Compound & Symmetry & System & Functional & Remark & Result & experiment \\
\hline
CuSnO₂ (copper tin oxide) & No. 107 & (100) facet, 5.8 Å thin film & PBEsol & - & workfunction 4.93 eV & - \\
α-gallia (0001) & No. 167 & 6.7 Å thin film & revPBE & - & VBM depth below vacuum 7.08 eV & - \\
ZnCdSeTe (112̄0) & No. 156 & 4.3 Å thin film & PBEsol & - & electron affinity (EA) 3.34 eV & - \\
zinc-blende aluminium phosphide & - & - & SevenNet-l3i5 (machine-learned potential) & - & cell volume per atom 20.8 Å³/atom & - \\
AlB4N5 & R3m & - & PET-OMat-S (machine-learned potential) & - & heat of formation -1.06 eV/atom & - \\
NbMoSe₄ (niobium molybdenum selenide) & No. 8 & - & r²SCAN+rVV10 & doubtful: it includes the strain energy of another functional's geometry & heat of formation -0.85 eV/atom & - \\
breithauptite (nickel antimonide) & No. 194 & - & vdW-DF-cx & - & N(E) within ~0.4 eV of E_F 0.536 states/eV per atom & - \\
Zr₂SnPtSe₈ (zirconium tin platinum selenide) & - & free-standing 2D crystal & PBE & doubtful: it includes the strain energy of another functional's geometry & heat of formation -0.77 eV/atom & - \\
EuB6 & Pm-3m & neutral Eu vacancy, 28-atom cell & r²SCAN+D4 & - & net spin magnetisation per cell 19.65 μB; largest atomic spin magnetic moment 6.600 μB & - \\
LaRu₂Al₂B (lanthanum ruthenium aluminum boride) & No. 123 & Mn_Ru, sublattice concentration 1/8 & PBEsol & - & a-axis length 4.172 Å; lattice parameter c 5.608 Å; mean dopant-site bond length (CN = 2) 2.016 Å; volume change per atom -0.872 % & - \\
WTiV₂O₈ (tungsten titanium vanadium oxide) & No. 6 & - & LDA & doubtful: it includes the strain energy of another functional's geometry & heat of formation -2.78 eV/atom & - \\
m-zirconium oxide & - & - & PBE & - & a-axis length 5.191 Å; b lattice parameter 5.245 Å; lattice parameter c 5.379 Å & a = 5.145, b = 5.208 Å (monoclinic (baddeleyite), on the paper's own axes) \\
NbSSe & No. 160 & free-standing 2D crystal, 4 ML & PBE+D3(BJ) & doubtful & workfunction 5.87 eV & - \\
ordered Sb₂S₁.₅Te₁.₅ (010) & No. 12 & 4.1 Å thin film & LDA & - & mean nearest-neighbour (NN) spacing 2.541 Å; film thickness t from the outermost nuclear positions 2.655 Å; minimum atomic pair distance r_min 2.416 Å & - \\
CSi₃ & No. 156 & - & Tersoff (force field) & - & cell volume per atom 14.5 Å³/atom & - \\
CoAl3 & Pm-3m & (111) surface, 6.5 Å film & PET-OMat-S (machine-learned potential) & - & γ_surf 0.89 J/m2 & - \\
PdRbCsBr₅Cl & No. 44 & - & r2SCAN & - & cell volume per atom 32.6 Å³/atom & - \\
CSi₇ & No. 1 & Si_C⁰, -0.75% biaxial strain in the (001) plane of the ordered structure, 32-atom supercell & PBEsol & - & average outward movement of the atoms coordinating the defect site 0.338 Å; largest atomic shift in the host crystal 0.357 Å & - \\
InGaAl₂N₄ (indium gallium aluminum nitride) & No. 82 & (100) facet, 6.8 Å thin film & PET-OMat-S (machine-learned potential) & - & γ_surf 2.42 J/m2 & - \\
Ga₂AlP₃ (gallium aluminum phosphide) & No. 156 & (112̄0) facet, 3.9 Å thin film & HSE06@PBE & - & VBM depth below vacuum 6.22 eV & - \\
ordered Mg₀.₅Zn₀.₅O (010) & No. 65 & 7.8 Å thin film & PBEsol & - & workfunction 5.06 eV & - \\
wurtzite CdTe & P63mc & (10-10) surface, 15.9 Å film & HSE06@PBE & - & computed band gap E_g 1.84 eV & CdTe (wurtzite, P63mc): band gap 1.53 eV (nanostructure, micro-photoluminescence) \\
Ca₂F₃Br & No. 160 & - & PBE & - & cell volume per atom 18.6 Å³/atom & - \\
ordered Ge₁.₅Si₁.₅N₄ & No. 146 & - & PBE+D3(BJ) & - & computed maximum gap around the Fermi energy 3.127 eV; computed energy gap between occupied and unoccupied states 3.127 eV & - \\